Formula, Symmetry, System, Method, Remark, Average volume per atom [Å³/atom], expt.
MgCd2SnS4, P3m1, -, DFT-PBEsol, -, 26, -
cubic SrTiO3, Pm-3m, +1.5% uniaxial strain along [111], DFT-PBE, -, 12, unstrained SrTiO3 (Pm-3m): volume = 11.91 Å³/atom (diffraction)
LaBCO (Ba2LaCu3O7), Pmmm, under an applied pressure of 5 GPa, DFT-PBEsol, -, 13, -
GeSc2Se2Te2, I-4m2, -, DFT-PBEsol, -, 25, -
KLaTi2O6, Amm2, at 4 GPa, DFT-r2SCAN, -, 12, -
CoNiGeSi, P21, -, PET-MAD-S 1.6 (machine-learned potential), -, 11, -
β-bismuth(I) iodide, C2/m, -, PET-OMAD-S+D3(BJ) (machine-learned potential), -, 36, volume = 39.78 Å³/atom (diffraction)
PbCdTe2, R-3m, +1.2% uniaxial strain along [0001], PET-MAD-S 1.6 (machine-learned potential), -, 32, -
Tm2NdCo9Ga6, P6/mmm, -, DFT-PBE, -, 15, -
NaBeSb, P63/mmc, -1.6% isotropic strain within the (0001) plane, DFT-PBEsol, -, 22, unstrained NaBeSb (P63/mmc): volume = 23.10 Å³/atom (diffraction)
Rb2Au2Hf2PN3, Fmm2, -, vdW-DF-cx, -, 25, -
cubic dimagnesium germanide, -, -, DFT-PBEsol, -, 21, -
L21 MnNi2Si, -, -, DFT-PBEsol, -, 11, -
Sc4In3N7, R-3m, -2% isotropic strain within the (0001) plane, DFT-PBE, -, 12, -
Na3Hg, Fm-3m, -, DFT-r2SCAN, -, 28, -
Hf4TiB5, Immm, -, DFT-r2SCAN, -, 14, -
Ge7Sn, Amm2, -, r²SCAN+D3(BJ), -, 24, -
W2CoPt, Pmm2, at 8 GPa, DFT-r2SCAN, -, 14, -
ScHfCu2, Pm, -, DFT-PBEsol, doubtful, 17, -
CoNi2Si6, Immm, -, GFN1-xTB (tight binding), -, 14, -
Pt2Ge, P63/mmc, -, DFT-PBEsol, -, 15, -
TiSnSi2O8, P3, -, SevenNet-0 (machine-learned potential), -, 20, -
cubic diamond (carbon), -, -1.5% isotropic strain within the (111) plane, DFT-PBEsol, -, 5, unstrained C (Fd-3m): volume = 5.67 Å³/atom (diffraction)
Sc2AgSn, F-43m, -, DFT (LDA), -, 20, -
SrTi2ZrO6, P4/mmm, at 4 GPa, DFT-PBEsol, -, 11, -
PbZrNAs, P3m1, under an applied pressure of 4 GPa, rev-vdW-DF2, -, 21, -
PbGa2Te4, I-4m2, at 3 GPa, PET-MAD-S 1.6 (machine-learned potential), -, 30, -
alpha-quartz germanium oxide, P3121, -, DFT-r2SCAN, -, 14, "volume = 13.54 Å³/atom (298 K, diffraction)"
hcp Hf, P63/mmc, -, optB88-vdW, -, 22, volume = 22.38 Å³/atom (diffraction)
HfVSiGe, Pmm2, -, SevenNet-l3i5 (machine-learned potential), doubtful: it relaxed to a cell whose proportions differ from the given one's by over 8%, 16, -
GeSi3C3Sn, P3m1, -, rev-vdW-DF2, -, 14, -
B2AsSb, P3m1, -2.4% biaxial strain in the (0001) plane, DFT-PBEsol, -, 15, -